When TaOsSb (space group F-43m) is calculated with r2SCAN, the lattice constant a is 6.193 Å, the density is 13.78 g/cm³, the mean distance to the nearest neighbour is 2.682 Å and the shortest distance between two atoms is 2.682 Å. We ran PBEsol on RuRh3Co5 (space group Fmm2) and found that its volume is 11.8 Å³ per atom. When the (100) facet of La2Au2Al (space group P4/mbm) (11.8 Å film) is calculated with PBEsol, the computed band gap is 0.00 eV. When YPb3 (Pm-3m) is measured, the volume is 28.05 Å³/atom (diffraction). When YPb3 (space group Pm-3m) is calculated with optB88-vdW, the volume is 29.6 Å³ per atom.